DFT-r2SCAN gives chalcopyrite magnesium silicon phosphide (space group I-42d, no. 122) a lattice constant a of 5.714 Å and a lattice constant c of 10.192 Å. Measurements on it find a = 5.72, c = 10.11 Å. DFT-PBEsol gives Ta4Ba5O15 (space group P-3m1, no. 164) a volume of 14.1 Å³ per atom. Experiment gives it a volume of 14.23 Å³/atom (diffraction).